DFT results

When beta-LiPb is calculated with revPBE, the theoretical Eg is 0.00 eV.

We ran r2SCAN on MgAl2SnO6 in R32, No. 155 (external pressure of 4 GPa) and found that its theoretical Eg is 2.35 eV.

We ran mBJ on sodium disilicate in I41/a, No. 88 and found that its theoretical Eg is 7.78 eV.

When NbW2ReS8 in Pmm2 (-2.4% biaxial strain in the (010) plane, other dimensions held) is calculated with LDA, the theoretical Eg is 0.00 eV.

When TiC in P3m1 is calculated with HSE06 (remark: doubtful: the gap is so narrow that the bands may be crossed or inverted), the theoretical Eg is 0.11 eV.

We ran PBE on Sr2HfSnO6 in Fm-3m, No. 225 and found that its theoretical Eg is 4.15 eV.

When a nanosheet of ordered Hf0.5Zr0.5Se2 (in-plane εxx = εyy = +1%) is calculated with rSCAN, the theoretical Eg is 0.82 eV.

When perovskite magnesium metagermanate in Pnma, No. 62 ((001)-plane biaxial strain: +0.5%) is calculated with LAK, the theoretical Eg is 3.98 eV. In the lab, unstrained MgGeO3 (Pbca) shows an optical gap of 5.68 eV (polycrystal, 295 K, diffuse reflectance).

We ran HSE06@PBE on barium zincate in P3121, No. 152 ((0001)-plane biaxial strain: +1.5%) and found that its theoretical Eg is 3.83 eV.

When 1T-hafnium diselenide ((0001)-plane biaxial strain: +3%) is calculated with GW (G0W0 from PBE), the theoretical Eg is 1.12 eV. In experiments on unstrained HfSe2 (P-3m1), the band gap is 1.1 eV.

When ordered CdS0.75Te0.25 in P3m1, No. 156 ((0001)-plane biaxial strain: -3.6%) is calculated with PBEsol0, the theoretical Eg is 0.77 eV.

When ordered Hf0.5Zr0.5SSe in P-3m1, No. 164 ((0001)-plane biaxial strain: +2%) is calculated with GW (G0W0 from PBE), the theoretical Eg is 0.92 eV.